DFT results

1. NaTlNiF₆ (P3̄1c, no. 163): HSE06 hybrid DFT (remark: the magnetic order is undecided) largest atomic moment 1.76 μB, magnetisation 0.18 T, lead of parallel spins over the best other order 0.0 meV per magnetic atom
2. La₁₅Cu₁₆InO₄₈ (R3, no. 146): r²SCAN+U largest atomic moment 0.80 μB, magnetisation 0.00 T
3. Cu16Cd7FeSn8Te16S16 (Fmm2): r²SCAN+rVV10 largest atomic moment 3.20 μB, magnetisation 0.00 T, lead of parallel spins over the best other order -2 meV per magnetic atom
4. YFe(BO3)2 (R-3): HSE06 hybrid DFT largest atomic moment 4.12 μB, magnetisation 0.00 T, lead of parallel spins over the best other order -4 meV per magnetic atom
5. Ba₈PtO₂ (C2/m, no. 12): r2SCAN meta-GGA largest atomic moment 0.03 μB, magnetisation 0.02 T, size of the spin polarisation at Fermi level 11 %
6. GdCu₅Al₇ (Imm2, no. 44): r2SCAN meta-GGA largest atomic moment 7.12 μB, magnetisation 0.00 T, size of the spin polarisation at Fermi level 0.00 %, lead of parallel spins over the best other order -10 meV per magnetic atom
7. Eu₄H₉ (I4/mmm, no. 139): r2SCAN meta-GGA largest atomic moment 6.52 μB, magnetisation 1.85 T, size of the spin polarisation at Fermi level 98 %, lead of parallel spins over the best other order 19 meV per magnetic atom
8. FeSi15(CN2)8N16 (P1): r²SCAN0 (remark: the magnetic order is undecided) largest atomic moment 3.74 μB, magnetisation 0.06 T
9. SmMnB₄ (Pbam, no. 55): r2SCAN meta-GGA (remark: 4f moments left out) largest atomic moment 2.42 μB, magnetisation 0.00 T, size of the spin polarisation at Fermi level 0.00 %, lead of parallel spins over the best other order -27 meV per magnetic atom
10. Cu₈Sn₃MoSe₄S₈ (Cm, no. 8): r2SCAN meta-GGA (remark: the magnetic order is undecided) largest atomic moment 1.13 μB, magnetisation 0.05 T, lead of parallel spins over the best other order -8 meV per magnetic atom
11. PbUF₆ (Fm3̄m, no. 225): r²SCAN+rVV10 (remark: the magnetic order is undecided) largest atomic moment 1.66 μB, magnetisation 0.12 T, lead of parallel spins over the best other order 0.0 meV per magnetic atom
12. ScCoPO (P4/nmm): r2SCAN meta-GGA (remark: the magnetic order is undecided) largest atomic moment 0.46 μB, magnetisation 0.10 T, size of the spin polarisation at Fermi level 39 %, lead of parallel spins over the best other order 0.0 meV per magnetic atom
13. monoclinic LiMnO₂: r²SCAN+U largest atomic moment 3.30 μB, magnetisation 0.00 T, lead of parallel spins over the best other order -58 meV per magnetic atom [measured: LiMnO2 (Pmmn): ordered moment = 3.69 μB (for Mn, 11 K, neutron powder diffraction)]
14. TiFeNi₁₄ (P4/mmm, no. 123): r2SCAN meta-GGA largest atomic moment 3.22 μB, magnetisation 0.76 T, size of the spin polarisation at Fermi level 73 %, lead of parallel spins over the best other order 34 meV per magnetic atom
15. Gd2Hf2O7 (Fd-3m): HSE06 hybrid DFT largest atomic moment 6.87 μB, magnetisation 0.00 T, lead of parallel spins over the best other order -1 meV per magnetic atom
16. MnGa₂F₆ (Imma, no. 74): r²SCAN+U largest atomic moment 4.24 μB, magnetisation 0.00 T, lead of parallel spins over the best other order -3 meV per magnetic atom
17. Co₂RuSi₂ (Pmma, no. 51): r2SCAN meta-GGA (remark: the magnetic order is undecided) largest atomic moment 0.87 μB, magnetisation 0.34 T, size of the spin polarisation at Fermi level 34 %, lead of parallel spins over the best other order 1 meV per magnetic atom
18. L12 Mn₃Ge (Pm3̄m, no. 221): r2SCAN meta-GGA largest atomic moment 3.51 μB, magnetisation 0.00 T, size of the spin polarisation at Fermi level 0.00 %, lead of parallel spins over the best other order -115 meV per magnetic atom [measured: ordered moment = 0.87 μB (powder, for Mn, saturation magnetisation per Mn); Mn3Ge (D0_22, I4/mmm): saturation magnetisation = 0.09 T (298 K)]